{"formula": "In3Ga4P6As", "sg": "Cm", "case": "-1.5% biaxial strain parallel to (100)", "xc": "PET-MAD-S 1.6 (machine-learned potential)", "V/N [Å3/atom]": 22.4}
{"formula": "Hf2Pt2GaBi", "sg": "P-4m2", "xc": "BLYP", "V/N [Å3/atom]": 22.5}
{"formula": "ZrMnRhGe", "sg": "F-43m", "xc": "revPBE0", "V/N [Å3/atom]": 14.7}
{"formula": "Ag2TiN2", "sg": "P-3m1", "xc": "DFT (PBEsol)", "V/N [Å3/atom]": 12.1}
{"formula": "In3Al2NSb4", "sg": "C2", "xc": "r2SCAN meta-GGA", "V/N [Å3/atom]": 27.3}
{"formula": "CdBi2S4", "sg": "R-3m", "case": "-0.75% [1-100] uniaxial strain", "xc": "r2SCAN+D3(BJ)", "V/N [Å3/atom]": 24.2}
{"formula": "Mn2AlB2 MAB phase", "sg": "Cmmm", "case": "+2.4% biaxial strain in the (001) plane", "xc": "HSE06 hybrid DFT", "V/N [Å3/atom]": 9.2, "measured": "unstrained Mn2AlB2 (Cmmm): volume 9.35 Å³/atom (diffraction)"}
{"formula": "Ag4Au5Zn", "sg": "P2/m", "case": "+1% [100] uniaxial strain", "xc": "r2SCAN meta-GGA", "V/N [Å3/atom]": 17.1}
{"formula": "LaZn3Al", "sg": "I4mm", "xc": "DFT (PBEsol)", "V/N [Å3/atom]": 19.2}
{"formula": "antifluorite K2ReCl6", "sg": "Fm-3m", "xc": "DFT (PBEsol)", "remark": "not the ground state", "V/N [Å3/atom]": 25.9, "measured": "volume 26.64 Å³/atom (diffraction)"}
{"formula": "InGa2BP4", "sg": "P1", "xc": "PET-OMAD-S (machine-learned potential)", "V/N [Å3/atom]": 19.0}
{"formula": "SnZnSSe", "sg": "P2/m", "xc": "DFT (PBEsol)", "V/N [Å3/atom]": 20.8}
{"formula": "Al4SnGeTe2", "sg": "I-4", "case": "-2.4% uniaxial strain along [110]", "xc": "r2SCAN meta-GGA", "V/N [Å3/atom]": 28.1}
{"formula": "C7H5Br2NO2", "sg": "P-1", "case": "external pressure of 1.5 GPa", "xc": "HSE06+D3", "V/N [Å3/atom]": 11.3, "measured": "C7H5Br2NO2 (P-1) at ambient pressure: volume 12.35 Å³/atom (293 K, diffraction)"}
{"formula": "Ag5Au2", "sg": "I4/mmm", "xc": "SevenNet-l3i5 (machine-learned potential)", "V/N [Å3/atom]": 18.0}
{"formula": "KTl3I4", "sg": "Cmmm", "xc": "HSE06 hybrid DFT", "V/N [Å3/atom]": 45.1}